Calculated properties

orthorhombic CdHgSTe [Pmm2]; LDA; volume 28.9 Å³ per atom
trigonal KNaHfF<sub>6</sub> [P312]; SevenNet-0 (machine-learned potential); formation energy -3.42 eV per atom
orthorhombic Ca<sub>2</sub>FeO<sub>3</sub> [Immm]; HSE06 (remark: doubtful); formation energy -2.48 eV per atom
tetragonal CsAgMgTe<sub>2</sub> [I-4m2]; HSE06; theoretical band gap 2.48 eV
Al6Si5 [R-3c]; PET-MAD-S 1.6 (machine-learned potential) (remark: without LO-TO splitting); highest zone-center phonon 431 cm⁻¹
tetragonal BaCaSe<sub>2</sub> [P4/mmm]; GW (G0W0 from r2SCAN); theoretical band gap 3.50 eV
GaAl3As2Bi2 [Cm]; r²SCAN; density 5.479 g/cm³; mean distance to the nearest neighbour 2.537 Å; lattice constant a 14.17 Å; lattice constant b 4.248 Å; lattice constant c 7.349 Å; β of the conventional cell 100.0 °
SrCu2Ga3 [P6/mmm]; LDA; formation energy -0.34 eV per atom
triclinic K<sub>2</sub>Sb<sub>2</sub>STe<sub>2</sub>Se [P1]; PET-OMAD-S (machine-learned potential); formation energy -0.57 eV per atom
tetragonal Ba<sub>4</sub>Mg<sub>4</sub>CuAg<sub>3</sub> [I4mm]; r2SCAN+SOC (remark: doubtful: it includes the strain energy of another functional's geometry); formation energy -0.14 eV per atom
Y4CuZn2Al [R-3m]; PBEsol; formation energy -0.34 eV per atom
rhombohedral Cd<sub>6</sub>PbTe<sub>7</sub> [R3m]; PBEsol; formation energy -0.33 eV per atom
monoclinic Cu<sub>4</sub>ZnAl [C2/m], (100) plane strained biaxially by +1.5%; PBEsol; lattice constant a 8.192 Å; lattice constant b 3.530 Å; lattice constant c 5.411 Å; density 7.791 g/cm³; mean distance to the nearest neighbour 2.563 Å; shortest distance from Zn to its first shell of neighbours 2.569 Å
monoclinic Al<sub>7</sub>GaP<sub>3</sub>As<sub>4</sub>Sb [Pm]; PBEsol; formation energy -0.41 eV per atom
tetragonal SrPdAuAg [I-4m2]; PET-MAD-S 1.6 (machine-learned potential); elastic constant C44 15.83 GPa; Poisson's ratio (Hill average) 0.423; longitudinal speed of sound in a polycrystal 2.938 km/s; transverse speed of sound in a polycrystal 1.070 km/s; elastic Debye temperature 131.9 K
rhombohedral CaTiN<sub>2</sub> [R-3m]; PBEsol; volume 11.3 Å³ per atom; vs expt.: CaTiN2 (Pmmn): volume 13.41 Å³/atom (293 K, diffraction)
monoclinic In<sub>2</sub>S<sub>2</sub>BrI [Cm]; rVV10; lowest optical phonon at the zone centre (negative if imaginary) 27.71 cm⁻¹
tetragonal LuZrZnCd [I4/mmm]; PET-MAD-S 1.6 (machine-learned potential); lowest optical phonon at the zone centre (negative if imaginary) 68.74 cm⁻¹
NbSn [P213]; LDA; density of states within about 0.2 eV of the Fermi level 0.522 states/eV per atom
Ba2SrMgS4 [P2/m]; r²SCAN; density 3.863 g/cm³; mean distance to the nearest neighbour 2.933 Å; lattice constant a 7.385 Å; lattice constant b 4.278 Å; lattice constant c 7.425 Å; β of the conventional cell 109.3 °
orthorhombic CdInNO [Pmc2<sub>1</sub>], in the unit cell of ZnInNO; mBJ; theoretical band gap 0.40 eV
monoclinic SrCaYAgSe<sub>4</sub> [P2/m]; LDA; formation energy -1.61 eV per atom
cubic HgAl<sub>2</sub> [Fm-3m]; LAK; density of states within about 0.2 eV of the Fermi level 0.221 states/eV per atom; mean Fermi velocity 11.01 10⁵ m/s
KScSSe [P3m1]; PBEsol; theoretical smallest direct gap 2.104 eV